First-principles data

PET-OMat-S (machine-learned potential) run on ordered ZnSe0.4Te0.6 [R3m] finished: formation energy from the elements = -0.55 eV/atom
LAK run on monoclinic Cr3Te4 finished: DOS within ~0.2 eV of E_F = 0.269 states/eV per atom, spin polarisation near the Fermi level = 98.53 %, largest local spin magnetic moment μ_spin = 3.642 μB [lab value: ordered moment = 2.68 μB (monoclinic, single crystal, for Cr, 3 K, field-dependent magnetization M(H))]
PBEsol+D3(BJ) run on Ga1 Se1, 2D sheet finished: electron affinity χ = 3.70 eV
PBEsol run on Ba1 O6 Sr1 Zr2 [Amm2], +1% biaxial strain in the (001) plane, other dimensions held finished: average nearest-neighbor distance = 2.222 angstrom, distance from zirconium to the closest atom in its first coordination shell = 2.070 angstrom, longest center-to-vertex distance in the Zr coordination polyhedron = 2.127 angstrom
PBEsol run on glaserite-type K3NaSe2O8, +3% uniaxial strain along [1-100] (remark: without LO-TO splitting) finished: top zone-centre optical mode = 902 cm^-1
PBEsol run on Ir1 Rh2 Sn1 [I4/mmm], +1.2% uniaxial strain along [001] finished: cell volume per atom = 15.1 Å³ per atom
PET-OMAD-S+D3(BJ) (machine-learned potential) run on HfGeSiN4 [Pm] (remark: without LO-TO splitting) finished: top zone-centre optical mode = 992 cm^-1
PBEsol run on NaCl-type LiI finished: cell volume per atom = 25.7 Å³ per atom [lab value: volume = 27.00 Å³/atom (diffraction)]